HSE06 run on monoclinic cesium tin chloride (001) [P21/c, No. 14], 15.3 Å slab finished: theoretical Eg^dir = 3.547 eV [observed: CsSnCl3 (P21/c): optical gap 3.33 eV (at room temperature, by UV-visible absorption spectroscopy, on a powder)]
r2SCAN run on ordered Cd0.8Hg0.2S0.2Se0.8 (100) [Imm2, No. 44], 6.4 Å slab finished: theoretical Eg^dir = 1.493 eV
r2SCAN+D3(BJ) run on potassium sodium phosphide (KNa2P) [Pmmn, No. 59] finished: theoretical Eg^dir = 0.830 eV
HISS+SOC run on RhSbO4 [I41md, No. 109] finished: theoretical Eg^dir = 3.235 eV
HSEsol run on Rb3HCl2, (11-20)-oriented film, ~9 Å thick ({110} of the parent cubic lattice), outermost Rb replaced by K finished: theoretical Eg^dir = 3.683 eV
WC run on RbMgSb [P4/nmm] finished: theoretical Eg^dir = 0.995 eV
HSE06 run on CsC2N5 (001) [C2/c, No. 15], 6.0 Å slab finished: theoretical Eg^dir = 6.070 eV
r2SCAN run on Si3Ge2Sn [Cm], (010) surface, 4.0 Å film, hydrogen-capped finished: theoretical Eg^dir = 2.185 eV
HISS run on lead cadmium sulfide (Pb4CdS5) [I4/m, No. 87], (001) face, 8.8 Å slab finished: theoretical Eg^dir = 2.112 eV
r2SCAN run on CdZrF6 (cadmium hexafluorozirconate) [Fm-3m, No. 225] finished: theoretical Eg^dir = 7.191 eV
HSE06 run on Sr2As [I4/mmm], (100) surface, 4.8 Å film (remark: doubtful: the gap is so narrow that the bands may be crossed or inverted) finished: theoretical Eg^dir = 0.656 eV
r2SCAN+D3(BJ)-ATM run on ordered InP0.75As0.25 [P3m1, No. 156] finished: theoretical Eg^dir = 0.806 eV